| Compound | Symmetry | System | Theory | Result | measured |
|---|---|---|---|---|---|
| naphthalene (C10H8) | - | at p = 1 GPa | SCC-DFTB+LJ (tight binding) | calculated smallest direct gap 3.504 eV | C10H8 (P21/c) at ambient pressure: optical gap 3.9 eV (lowest singlet exciton) |
| CuBr3 | R-3m | - | HSE | calculated smallest direct gap 0.468 eV | - |
| orthorhombic AgCNS | - | [001] axis strained uniaxially by +1% | AM05 | calculated smallest direct gap 2.614 eV | - |
| spinel CdGa2O4 | - | at p = 4 GPa | LDA | calculated smallest direct gap 1.864 eV | CdGa2O4 (Fd-3m) at ambient pressure: band gap 3.5 eV (powder, diffuse reflectance) |
| AgSc4AlSe8 | P-42m | - | HSE | calculated smallest direct gap 2.575 eV; hole mass (harmonic mean over directions) 1.125 m_e | - |
| NaSc2AsO6 | R3 | - | DD-r2SCANH | calculated smallest direct gap 6.409 eV | - |
| ordered PbGe2Se0.5Te2.5 | C2/m | - | r²SCAN | calculated smallest direct gap 0.358 eV | - |
| C4H6N2S2Si | Pmmn | - | HISS | calculated smallest direct gap 5.352 eV | - |